monoclinic As1 Rh2 Sb1 (No. 14) was studied in GGA-PBEsol, where its average volume per atom equals 16.8 Å^3/atom. orthorhombic zinc metasilicate (No. 38) was studied in GGA-PBEsol, where its average volume per atom equals 13.1 Å^3/atom. In the lab, ZnSiO3 (C2/c) shows a volume of 11.05 Å³/atom (diffraction).